MoSi2 (molybdenum disilicide) [Pnma], (101) facet by r²SCAN => surface formation energy 2.37 J m⁻²
SrAl2S4 [Cccm] by r²SCAN => ρ_calc 2.25 g/cc, ΔE vs. competing phases 762 meV atom⁻¹, cohesive energy Ec 3.91 eV per atom
U2Co3Be [P63/mmc], (0001) facet, no spin by GGA-PBEsol => surface formation energy 2.74 J m⁻²
Ba12Ga3AlTe2O24 [Amm2] by G0W0 from r²SCAN => theoretical electronic energy gap Eg in the G0W0 approximation 4.53 eV
Cu3Ta7O19 [P63/m] by GGA-PBEsol => G 44 GPa, modulus of elasticity 124 GPa
Mg2CdZnS4 [Pmn21] by r²SCAN => volume per atom 22.5 Å³ per atom
Rb4Y2CdHfO8 [Cmce] by r²SCAN+rVV10 => enthalpy of formation -2.68 eV per atom
MgMo9Zn7Al18Ge [P1] by r²SCAN => ΔE vs. competing phases 33 meV atom⁻¹, density of states at the Fermi energy 0.16 per eV per atom
AgBe2GaTe4 [I-4] by HSE06+D3 => net magnetization 0.00 μ_B/atom
Ca8Ga12O25(O2) [Cmm2], (112) facet by r²SCAN (remark: perhaps lowered by a distortion) => surface formation energy 1.21 J m⁻²
NaCaP [P-62m] by r²SCAN => ρ_calc 2.30 g/cc, ΔE vs. competing phases 27 meV atom⁻¹, cohesive energy Ec 3.15 eV per atom
MgInAlSiO6 [P21] by DD-RSH-CAM with spin-orbit coupling => theoretical bandgap 7.10 eV
Ba5Ru2O9I2 [R3m] by r²SCAN+rVV10 => enthalpy of formation -2.32 eV per atom
CuBeTe2 [R3m] by optB86b-vdW => volume per atom 23.7 Å³ per atom
Tc9Al8Ge10 [I4mm] by GGA-PBEsol => ρ_calc 7.98 g/cc, ΔE vs. competing phases 15 meV atom⁻¹, density of states at the Fermi energy 0.20 per eV per atom
Sr3Be2ZnSi3 [Cmcm], (011) facet by r²SCAN => WF 3.28 eV
BaCaCdGa2GeO8 [Pc] by a hybrid's calculation of manganese's light (HSE06 ΔSCF on r²SCAN+U's structure, scaled to measurement) => Mn²⁺ emission energy 2.25 eV
Nb5H4S2 [I4/mmm] by GGA-PBEsol => volume per atom 11.5 Å³ per atom
K2MoO4 [Fd-3m] by r²SCAN => ρ_calc 3.24 g/cc, ΔE vs. competing phases 40 meV atom⁻¹, cohesive energy Ec 4.91 eV per atom [experiment: K2MoO4 (monoclinic, C2/m): density 3.105 g/cm³ (X-ray powder diffraction)]
Sn2S3 (tin sesquisulfide) [R-3m] by r²SCAN+rVV10 => net magnetization 0.00 μ_B/atom
Cu2CdGe3S8 [P2], (100) facet by r²SCAN => WF 5.65 eV
NaAgAl2F8 [Amm2] by r²SCAN => self-trapped hole (STH) level above Ev 3.20 eV, hole self-trapping energy 1.44 eV
Sr3PdO4 [Pmmm] by HSE => theoretical bandgap 1.97 eV
Cr2VBO6 [Pna21] by r²SCAN => volume per atom 9.3 Å³ per atom
AlWO4 [C2/m] by r²SCAN+rVV10 => bulk modulus K 271 GPa
CeLuSb2 [R-3m] by r²SCAN => ρ_calc 7.48 g/cc, ΔE vs. competing phases 6 meV atom⁻¹, cohesive energy Ec 4.65 eV per atom, density of states at the Fermi energy 0.29 per eV per atom
Cs2O (cesium oxide) [P-3m1], (0001) facet by r²SCAN+rVV10 => ionization potential (IP) 1.76 eV
MnN [R-3c] by r²SCAN => ρ_calc 4.37 g/cc, ΔE vs. competing phases 185 meV atom⁻¹, cohesive energy Ec 4.41 eV per atom, density of states at the Fermi energy 0.44 per eV per atom
Ca3C16I2 [R-3m] by r²SCAN+rVV10 => volume per atom 14.8 Å³ per atom
GaTaN2 [R3m] by r²SCAN => enthalpy of formation -0.68 eV per atom
KCa7YCu7F32 [P2] by r²SCAN+U (remark: the magnetic order is undecided) => highest magnetic moment on any atom 0.80 μ_B, saturation magnetization 0.02 T, lowest energy among non-FM spin configurations, referenced to FM 0.0 meV per magnetic atom
Mg5CdSn6As12 [I-4] by r²SCAN => volume per atom 27.7 Å³ per atom